Calculated properties

NbNiSn intermetallic (P6₃/mmc) | r2SCAN meta-GGA | volume: 16.3 Å³ per atom
Sc₅RuAl₄ intermetallic (P4/mmm) | PET-MAD-S 1.6 (machine-learned potential) | volume: 18.6 Å³ per atom
Sn₃PbSi₂ (tin lead silicide) (Imm2) | HSE06 hybrid DFT | volume: 30.5 Å³ per atom
cubic In₂Ge₂O₇ | MACE-MPA-0 (machine-learned potential) | volume: 10.9 Å³ per atom [experimental value: In2Ge2O7 (C2/m): volume 12.54 Å³/atom (diffraction)]
In₄N₃P (Pm) | r2SCAN0 | volume: 17.4 Å³ per atom
CaMg intermetallic (Pm3̄m) | AM05 | volume: 30.5 Å³ per atom
PtO₂ (platinum oxide) (Pa3̄) | HISS | volume: 9.6 Å³ per atom
CoPd₈ intermetallic (I4/mmm) | HSE06 hybrid DFT | volume: 14.8 Å³ per atom